DFT-PBEsol run on L10-ordered MnGa, FM spin arrangement finished: cell parameter a = 2.672 angstrom, c lattice constant = 3.575 angstrom, ρ = 8.110 g/cm^3, average distance from each atom to its closest neighbor = 2.601 angstrom
WC run on potassium bromide in Fm-3m, lattice parameters set to RbBr values (remark: without LO-TO splitting) finished: top zone-centre optical mode = 73 cm-1 [expt.: KBr (Fm-3m): highest zone-centre phonon 115 cm⁻¹ (film, far-infrared transmission)]
AM05 run on Mn4Ni3Pd in Im-3m finished: net magnetic moment μ = 0.00 μB/atom
DFT (r2SCAN) run on LiTiZr2 in Pmm2, pressure: 6 GPa finished: near-Fermi-level density of states (DOS, window half-width ≈ 0.2 eV) = 1.176 states/eV per atom, average electron speed at the Fermi level = 2.562 10⁵ m/s
DFT-PBE run on MgZnTi2O6 in C2/c (remark: doubtful) finished: hole conductivity effective mass (directional harmonic mean) = 4.123 m_0
PBE+D3(BJ) run on berndtite (tin(IV) sulfide) in P-3m1, under uniaxial strain of -1% in the [11-20] direction finished: average transverse strain = 0.295 %
DFT (LDA) run on B2 InY in Pm-3m finished: computed band gap = 0.00 eV
DFT-PBEsol run on tetragonal zirconium oxide, lattice parameters set to SnO2 values finished: conduction-band effective mass = 0.86 m_0
PBE+SOC run on ZrTiSe4, sheet, +1.6% biaxial strain in its plane finished: computed band gap = 0.00 eV
MACE-MPA-0 (machine-learned potential) run on CsLaBi in I4/mmm finished: mean atomic volume = 46.7 Å^3/atom
DFT (LDA) run on half-Heusler titanium nickel stannide in F-43m, (001)-plane biaxial strain: +2.25% finished: strain energy per atom = 13.29 meV atom⁻¹, ⟨σ_∥⟩ (tension positive) = 6.083 GPa
DFT (r2SCAN) run on rhombohedral BaTiO3 in R3m finished: mean atomic volume = 13.0 Å^3/atom [expt.: volume 12.83 Å³/atom (diffraction)]
rev-vdW-DF2 run on α-SnSe in Pnma finished: computed minimum vertical band gap = 0.691 eV [expt.: smallest direct gap 1.3 eV (bulk)]
PET-OMAD-S (machine-learned potential) run on HfPdSiP in P4/nmm finished: lowest optical phonon frequency at Γ (imaginary shown as negative) = -58.62 cm-1
PET-OMAD-S+D3(BJ) (machine-learned potential) run on AlB5P6 in P-6m2 finished: mean atomic volume = 16.4 Å^3/atom
DFT (r2SCAN) run on Pb2AlBiO6 in Fm-3m finished: mean atomic volume = 12.8 Å^3/atom
DFT-PBE run on beta-tridymite silicon dioxide in P6_3/mmc, (11-20)-plane biaxial strain: -1% finished: conduction-band effective mass = 0.58 m_0 [expt.: SiO2 (amorphous): electron mass 0.5 m_e (film, tunnelling effective mass, thermally grown thin oxide, Fowler-Nordheim tunnelling)]
HSEsol run on ordered InP0.2As0.8 in R3m finished: computed band gap = 0.41 eV
DFT-PBEsol run on ordered MnS0.5Se0.5 in C2/m, +1.6% uniaxial deformation along [001], cell otherwise fixed finished: hole conductivity effective mass (directional harmonic mean) = 0.202 m_0, maximum local spin moment = 4.069 μB, strain energy per atom = 1.616 meV atom⁻¹, axial stress under uniaxial loading (tensile positive) = 2.028 GPa
PBE+D3(BJ) run on ordered W0.5Mo0.5TaS4 in P3m1 finished: mean atomic volume = 18.1 Å^3/atom
DFT-PBEsol run on PtCoNi2Ge2Si2 in Pm, (010)-plane biaxial strain: -1.5% finished: computed band gap = 0.00 eV
GFN1-xTB (tight binding) run on GeSi7C7Sn in P3m1, under uniaxial strain of -1% in the [0001] direction finished: near-Fermi-level density of states (DOS, window half-width ≈ 0.4 eV) = 0.043 states/eV per atom, strain energy per atom = 1.089 meV atom⁻¹, axial stress under uniaxial loading (tensile positive) = -3.254 GPa
PET-MAD-S 1.6 (machine-learned potential) run on ordered CuIn0.5Ga0.5S2 in I-4 finished: mean atomic volume = 19.9 Å^3/atom
PBE+D3 run on NaAgClBr in R3m, +3% biaxial strain in the (0001) plane, other dimensions held finished: strain energy per atom = 8.069 meV atom⁻¹, ⟨σ_∥⟩ (tension positive) = 1.681 GPa
PET-OMat-S (machine-learned potential) run on B2NP in P-3m1 finished: lowest optical phonon frequency at Γ (imaginary shown as negative) = -609.7 cm-1
DFT-PBE run on ordered Ge0.5Si2.5N4 in Pm, +3% uniaxial deformation along [010], cell otherwise fixed finished: strain energy per atom = 14.20 meV atom⁻¹, axial stress under uniaxial loading (tensile positive) = 13.53 GPa
PBEsol0 run on Cd4Mg2S3Se3 in P3m1 finished: computed band gap = 2.64 eV
GW (G0W0 from PBE) run on ordered Sn0.25Si0.75 in P-4m2 finished: computed minimum vertical band gap = 0.921 eV
HSE06@PBE run on willemite-II trisilicon tetranitride finished: computed minimum vertical band gap = 5.703 eV [expt.: Si3N4 (c (cubic), Fd-3m): band gap 4.8 eV]
PET-OMAD-S (machine-learned potential) run on spinel titanium(IV) sulfide, pressure: 4 GPa finished: mean atomic volume = 17.2 Å^3/atom [expt.: TiS2 (C2/m) at ambient pressure: volume 39.12 Å³/atom (diffraction)]
DFT (r2SCAN) run on boron monoarsenide in P6_3/mmc finished: near-Fermi-level density of states (DOS, window half-width ≈ 0.2 eV) = 0.293 states/eV per atom, average electron speed at the Fermi level = 11.73 10⁵ m/s, relative energy vs. the sphalerite-type polymorph = 1155 meV atom⁻¹
r²SCAN+D3(BJ) run on NbPtS4 in P2/m, lattice parameters set to NbPtSe4 values finished: near-Fermi-level density of states (DOS, window half-width ≈ 0.2 eV) = 0.552 states/eV per atom